CdTeMoO6, two-dimensional crystal; PBE0@PBE; calculated band gap 5.39 eV
LaCuAl3 (#107); GGA-PBE; lowest optical phonon at the zone centre (negative if imaginary) 104.6 cm⁻¹
TaHfSi (#153); AM05; density of states within about 0.2 eV of the Fermi level 0.676 states/eV per atom
SiSn (#119); optB88-vdW; calculated band gap 0.00 eV
Cd2SeTe (#26); GGA-PBE; calculated band gap 0.60 eV
TiO2 (P42/nmc), on the lattice of HfO2; HSE; calculated smallest direct gap 3.607 eV [measured: unstrained TiO2 (anatase, I41/amd): smallest direct gap = 3.5 eV]
ZnSiN2 (P3m1); GGA-PBEsol; hole mass (harmonic mean over directions) 0.615 m_e; shear modulus (Hill average) 94.47 GPa; Young's modulus (Hill average) 242.0 GPa; elastic constant C11 319.6 GPa; elastic constant C12 125.5 GPa
Ga2Al2PN3 (#38), Ama2 configuration; MACE-MPA-0 (machine-learned potential); formation energy -0.65 eV/atom
SrCaVO4 (I4mm); DFT-LDA; volume 11.9 Å³/atom
Sc6Co2In (#71); GGA-PBE; magnetic moment 0.00 μB/atom
AlTaO4 (#36), ε_biax = +0.75% in the (001) plane; PET-OMat-S (machine-learned potential); energy relative to the unstrained cell 1.202 meV/atom; mean in-plane stress, positive in tension 2.152 GPa
NaAgSe (P4/nmm), +0.75% biaxial strain in the (001) plane; DFT-LDA; lattice constant a 4.162 Å; lattice constant c 7.045 Å; density 5.711 g/cm³; mean distance to the nearest neighbour 2.783 Å; shortest distance from Ag to its first shell of neighbours 2.726 Å; longest distance from Ag to its first shell of neighbours 3.167 Å
YSc4InN6 (Cm), -4.5% uniaxial strain along [010], other dimensions held; GGA-PBEsol; hole mass (harmonic mean over directions) 0.423 m_e; uniaxial stress, positive in tension -21.06 GPa
GaSc5N6 (#187); GGA-PBE; calculated band gap 1.01 eV
Ca2CuFeO4 (P4/mmm); SevenNet-l3i5 (machine-learned potential); elastic constant C44 28.06 GPa
La4N3F3 (#10), ε_biax = -3% in the (001) plane; GGA-PBE; calculated band gap 0.85 eV
HfSi2O6 (#21), at 4 GPa; HSE06@PBE; calculated smallest direct gap 6.978 eV
Cs4RhAgC4 (P-3m1); PET-OMat-S (machine-learned potential); volume 30.5 Å³/atom
Bi5SbSe2Te7 (#156), ε_biax = -0.5% in the (0001) plane; GFN1-xTB (tight binding); volume 28.9 Å³/atom
rock-salt ZnO (Fm-3m); revPBE; volume 10.2 Å³/atom [measured: ZnO (P63mc): volume = 11.90 Å³/atom (293 K, diffraction)]
PtCuAl3 (#156); PET-OMat-S (machine-learned potential); elastic constant C44 58.30 GPa
CaF2 (#225); SevenNet-l3i5+D3(BJ) (machine-learned potential); formation energy -4.05 eV/atom [measured: formation enthalpy = -1219.6 kJ/mol, or -4.2134 eV/atom (fluorite, 298 K)]
NiCrO4 (Cmcm); PBE0 (remark: doubtful: the step to a band edge, which was taken from another method's bands, may not hold here); calculated band gap 2.53 eV
InGaAsP (#25); r²SCAN; calculated band gap 0.77 eV
Ga3AlN4 (P3m1); r2SCAN+rVV10; calculated smallest direct gap 2.756 eV [measured: Ga3AlN4 (alloy, P63mc): band gap = 3.95 eV (film, 106 nm, 300 K, spectroscopic ellipsometry)]
GaB2N2P (#44); GGA-PBE; density of states within about 0.2 eV of the Fermi level 0.115 states/eV per atom
α-GeTe (R3m), -1.6% biaxial strain in the (11-20) plane; GGA-PBEsol; energy relative to the unstrained cell 4.646 meV/atom; mean in-plane stress, positive in tension -1.774 GPa
TiHfO4 (#216), ε_biax = +1% in the (001) plane; GGA-PBEsol; volume 26.8 Å³/atom
Ti2VCu3 (#156), at 4 GPa; DFT-LDA; volume 12.4 Å³/atom
CaBi2SnO6 (#148); AM05; volume 15.1 Å³/atom
Ta4Nb4SiCN4 (#21), ε_biax = -3% in the (001) plane; PET-MAD-S 1.6 (machine-learned potential); energy relative to the unstrained cell 30.26 meV/atom; mean in-plane stress, positive in tension -13.07 GPa
scacchite (MnCl2); LDA (VWN) (remark: not the ground state); largest spin moment on one atom 4.447 μB